Simulation summary

h-MgO (space group P6$_3$/mmc); PET-OMat-S (machine-learned potential); V/N: 11.4 A^3/atom [observed: MgO (Fm-3m): volume 9.34 Å³/atom (300 K, diffraction)]
orthorhombic Si$_2$GeO$_6$ (space group C222), (001)-plane biaxial strain: +1%; GLLB-SC (remark: doubtful); m$_h$* (harmonic average over directions): 3.430 m0